Computed values

formula & space group & system & functional & remark & result & observed \\
\hline
Mg2Ni3Si & R-3m & (21-31) surface, no spin & r²SCAN+rVV10 & - & work function 3.8 eV & - \\
KTaB2O6 & Pmn21 & - & r2SCAN & - & STH level depth 2.82 eV; self-trapped hole (STH) binding energy 1.107 eV & - \\
Ba2Pt4Ge5 & Cmcm & - & r2SCAN & - & modulus of elasticity in shear 37 GPa; Young's modulus E 99 GPa & - \\
potassium pyrovanadate & C2/m & - & r2SCAN & - & mass per unit volume 2.72 g/cm³; energy above the convex hull of competing phases -9 meV per atom; cohesive energy 4.98 eV atom⁻¹ & - \\
Ca$_{3}$N$_{3}$V(0 0 1) slab & Cmcm & atoms: as cut & r2SCAN & - & depth of the valence band maximum below the vacuum level in semilocal DFT 3.37 eV; semilocal electron affinity χ = E$_{vac}$ − E$_{C}$ 2.31 eV & - \\
BaCu2Se2 & Pnma & - & HSE06 & - & p-type Fermi surface complexity factor calculated with the HSE06 hybrid functional 1.2; smallest eigenvalue of the HSE06 hole effective mass tensor 0.28 m0; m$_{h}$* in the heaviest direction (HSE06) 1.14 m0; HSE06 minimum direct VB1–VB2 splitting near the VBM 0.12 eV; assured p-type complexity factor at the HSE06 level 1.2; assured hole density-of-states effective mass (HSE06) 0.62 m0 & - \\
B$_{16}$BeNi$_{7}$O$_{48}$Sn$_{8}$ & R-3 & - & r²SCAN+U & - & cell volume per atom 9 Å³/atom & - \\
FeSiTb & P4/nmm & - & r2SCAN & - & mass per unit volume 7.37 g/cm³; energy above the convex hull of competing phases 53 meV per atom; N(E$_{F}$) 0.77 per eV per atom & - \\
Sc$_{2}$Si$_{4}$W$_{3}$ & Pnma & - & r2SCAN & - & root-mean-square band velocity at E$_{F}$ 1.71 10⁵ m/s; plasma frequency along the a axis 1.15 eV; ħω_p,b 1.43 eV; c-axis plasma frequency 1.03 eV & - \\
BaO$_{6}$Te$_{2}$ & Cmcm & - & r2SCAN & - & cell volume per atom 15 Å³/atom & - \\
AlB$_{2}$BiO$_{6}$ & R-3 & - & HSEsol & - & formation energy from the elements -2.4 eV atom⁻¹ & - \\
AgCd$_{2}$GaS$_{4}$ & I-42m & - & r²SCAN+rVV10 & - & B$_{0}$ 67 GPa & - \\
LiSn4Te5 & I4/mmm & - & r²SCAN+rVV10 & - & B$_{0}$ 44 GPa & - \\
rocksalt barium oxide & - & Li at an interstitial site & the study of a defect (r²SCAN, against HSE06's band edges) & - & energy of formation of the defect with the Fermi energy at the gap centre, in the growth limit that favours it -0.09 eV; ΔE$_{f}$ of the interstitial (E$_{F}$ at mid-gap, μ of the pure element) -0.33 eV & - \\
GdCdPb2 & P4/mmm & - & r2SCAN & - & formation energy from the elements -0.4 eV atom⁻¹ & - \\
diopside (CaMgSi2O6) & C2/c & - & r²SCAN+U & - & B$_{0}$ 116 GPa & bulk modulus 114 GPa (diopside, 298 K, isothermal) \\
N$_{2}$ScTi$_{2}$ & R-3m & - & r2SCAN & - & area-weighted mean surface energy from the Wulff construction 1.67 J/m^2; fractional area of the dominant set of symmetry-equivalent faces on the Wulff polyhedron 90 %; ECS flatness 1; Wulff shape elongation 1.11; Wadell sphericity of the Wulff polyhedron 0.82; ΔE$_{f}$ (5 nm particle) -1.517 eV atom⁻¹ & - \\
MgO$_{5}$Zn$_{4}$ & I-4m2 & - & r²SCAN+rVV10 & - & B$_{0}$ 148 GPa & - \\
DyNd$_{6}$Se$_{8}$(1 0 0) slab & Fm-3m & - & r²SCAN+rVV10 & - & γ$_{surf}$ 0.7 J/m^2 & - \\
CuGaSe$_{3}$Zn & Cm & - & the study of doping limits (r²SCAN, against HSE06's band edges) & - & E$_{CBM}$ − E$_{pin}$ for n-type doping 0.32 eV; E$_{pin}$(p-type) − E$_{VBM}$ -0.07 eV; min(n-type doping limit below CBM, p-type doping limit above VBM) -0.07 eV & - \\
potassium tetrafluorocuprate(II) & Cmce & - & r²SCAN+U+rVV10 & the magnetic order is undecided & maximum local moment m$_{max}$ 0.79 μ_B; magnetisation μ$_{0M}$ 0.11 T; energy advantage of parallel spin alignment over the best alternative arrangement 0.0 meV per magnetic atom & - \\
FeGe$_{3}$Lu$_{8}$O$_{20}$ & P1 & - & HSEsol & - & formation energy from the elements -3.0 eV atom⁻¹ & - \\
L10 FeNi(1 0 1) slab & P4/mmm & - & r2SCAN & - & r²SCAN adsorption energy E$_{ads}$ of molecularly adsorbed CO$_{2}$ -0.31 eV & - \\
Nb4Re & R-3m & (10-14) surface & r2SCAN & - & γ$_{surf}$ 2.9 J/m^2 & - \\
quadruple perovskite SrCu3Fe4O12 & Im-3 & - & r2SCAN & - & theoretical band-gap energy 0.0 eV & - \\
GaLa$_{3}$Ni & C2/m & - & r2SCAN & - & theoretical band-gap energy 0.0 eV & - \\
CdSO4 & Cmcm & - & HSE06 & - & total magnetic moment per atom 0.0 μB/atom & - \\
CCr$_{2}$Si$_{2}$Th & P4/mmm & - & LDA & - & formation energy from the elements -0.6 eV atom⁻¹ & - \\
Ta6Ni7 & R-3m & - & r2SCAN & - & formation energy from the elements -0.3 eV atom⁻¹ & - \\
TiPd2Al3 & P4/mmm & (110) surface & r2SCAN & - & γ$_{surf}$ 1.6 J/m^2 & - \\
Sr2CaTi3O9 & P4/mmm & - & HSE06 & - & theoretical smallest direct gap 3.79 eV; theoretical E$_{g}$ (with SOC) 3.36 eV & - \\
double perovskite Ca2FeMoO6 & - & - & r²SCAN+U & - & cell volume per atom 12 Å³/atom & volume 11.52 Å³/atom (diffraction) \\